Experimentally, Ag3In (alloy, P63/mmc) has a Young's modulus of 82.3 GPa (303 K, nanoindentation). Within r2SCAN+rVV10, alpha′-Ag3In is found to have a G-modulus of 24 GPa and a tensile modulus of 68 GPa.
Within r2SCAN meta-GGA, MnSiB in I4mm is found to have a G-modulus of 212 GPa and a tensile modulus of 505 GPa.
Within r2SCAN meta-GGA, La4Hf3O12 in R-3 is found to have a G-modulus of 81 GPa and a tensile modulus of 206 GPa.
CuTeSeI in P21/c was studied in r2SCAN+rVV10, where its G-modulus equals 12 GPa and its tensile modulus equals 29 GPa.
tetragonal cerium dicarbide was studied in r2SCAN meta-GGA, where its G-modulus equals 41 GPa and its tensile modulus equals 105 GPa.
Within r2SCAN meta-GGA, ordered BaSn1.5Ge1.5 in P-6m2 is found to have a G-modulus of 15 GPa and a tensile modulus of 38 GPa.
Os2TaAl in Fm-3m was studied in r2SCAN meta-GGA, where its G-modulus equals 163 GPa and its tensile modulus equals 412 GPa.
Within r2SCAN+U, ordered K1.5Na0.5NiO2 in C2/m is found to have a G-modulus of 17 GPa and a tensile modulus of 44 GPa.
HfGe2 in Fddd was studied in r2SCAN meta-GGA, where its G-modulus equals 88 GPa and its tensile modulus equals 214 GPa.
Within r2SCAN+rVV10, Bi4PtTe3 in R3m is found to have a G-modulus of 15 GPa and a tensile modulus of 40 GPa.
Within r2SCAN+rVV10, AuIn3Te5 in C222 is found to have a G-modulus of 15 GPa and a tensile modulus of 39 GPa.
ordered Na0.5Li1.5CuSn in P3m1 was studied in r2SCAN meta-GGA, where its G-modulus equals 17 GPa and its tensile modulus equals 44 GPa.